## L12 Pt3Cr
DFT-PBE results
volume: 15 A^3/atom
experimental value: volume 14.52 Å³/atom (diffraction)

## orthorhombic SnCa2
DFT-r2SCAN results
crystallographic density Dx: 3.45 g cm⁻³
decomposition energy (negative if stable): -66 meV/atom
cohesive energy: 3.24 eV per atom
experimental value: density 3.47 g/cm³ (single crystal, 273 K)